How well do first-principles methods describe C5N4 (R3c)?

Lattice constant a. Calculations give 8.983 Å with HSE06+D3 and 8.709 Å with r2SCAN+D3(BJ). Measurements give 9.062 Å.

Bulk modulus. Calculations give 6.71 GPa with PET-MAD-S 1.6+D3(BJ) (machine-learned potential), 9.55 GPa with rev-vdW-DF2, 2 GPa with r2SCAN, 11 GPa with r2SCAN+rVV10 and 10.17 GPa with r2SCAN+D3(BJ). Experiment gives 4.4 GPa (equation of state under compression).

Lattice constant c. Calculations give 11.35 Å with r2SCAN+D3(BJ) and 11.58 Å with HSE06+D3. In the lab it is 11.625 Å.